First-principles data

According to r2SCAN+rVV10, monoclinic Y₃Ge₃Br₂ (space group No. 12) has a volume of 23.6 Å³ per atom.
In the lab, SrNbO3 (Pnma) shows a volume of 13.07 Å³/atom (diffraction). According to r²SCAN, cubic SrNbO₃ (space group No. 204) has a volume of 13.1 Å³ per atom.
According to r2SCAN+rVV10, orthorhombic Ba₂VN₃ (space group No. 64) has a volume of 18.2 Å³ per atom.
In experiments on Bi2Se3 (R-3m), the volume is 28.38 Å³/atom (diffraction). According to r²SCAN, monoclinic Bi₂Se₃ (space group No. 12) has a volume of 32.0 Å³ per atom.
At the r²SCAN level, HfBeAs (space group P4/nmm) shows a volume of 15.3 Å³ per atom.
According to r²SCAN, tetragonal LaRu₂Ga₂C (space group No. 123) has a volume of 16.1 Å³ per atom.
According to r²SCAN, hexagonal Sc₂NiB₂ (space group No. 187) has a volume of 12.6 Å³ per atom.
According to r²SCAN, tetragonal SrTc₂P₂ (space group No. 139) has a volume of 18.7 Å³ per atom.
At the r²SCAN level, monoclinic C₂HN₃ (space group No. 9) shows a volume of 5.6 Å³ per atom.
At the r²SCAN level, trigonal NaBeAlF₆ (space group No. 163) shows a volume of 10.5 Å³ per atom.
In the lab, AgBiSCl2 (Cmcm) shows a volume of 24.02 Å³/atom (diffraction). At the r2SCAN+rVV10 level, AgBiSCl2 (space group Cmcm) shows a volume of 23.7 Å³ per atom.
According to r²SCAN, monoclinic Li₂MgGeO₄ (space group No. 12) has a volume of 8.6 Å³ per atom.
In the lab, RbLiO (Pnma) shows a volume of 17.11 Å³/atom (diffraction). According to r2SCAN+U, orthorhombic RbLiO (space group No. 64) has a volume of 16.3 Å³ per atom.
According to r²SCAN, orthorhombic BaBe₄O₅ (space group No. 42) has a volume of 11.3 Å³ per atom.
Measurements on RbTaO3 (C2/m) find a volume of 16.53 Å³/atom (diffraction). At the r2SCAN+rVV10 level, monoclinic RbTaO₃ shows a volume of 16.4 Å³ per atom.
According to r²SCAN, tetragonal MgZrN₂ (space group No. 141) has a volume of 11.4 Å³ per atom.
According to r2SCAN+rVV10, BiSbO3 (space group F-43m) has a volume of 17.3 Å³ per atom.
According to r2SCAN+rVV10, rhombohedral NiHfS₂Br₂ (space group No. 166) has a volume of 23.1 Å³ per atom.
At the r2SCAN+rVV10 level, orthorhombic LiPbLaSe₃ (space group No. 44) shows a volume of 27.1 Å³ per atom.
At the r²SCAN level, monoclinic Na₂SnI₄ (space group No. 12) shows a volume of 38.8 Å³ per atom.
According to r²SCAN, Na2HgSnS4 (space group I-42m) has a volume of 26.9 Å³ per atom.
According to r²SCAN, tetragonal Tl₂PbSb (space group No. 129) has a volume of 31.2 Å³ per atom.
At the GGA-PBEsol level, rhombohedral KBiF₄ (space group No. 166) shows a volume of 17.1 Å³ per atom.
According to r²SCAN, cubic Ti₃SnO (space group No. 221) has a volume of 14.9 Å³ per atom.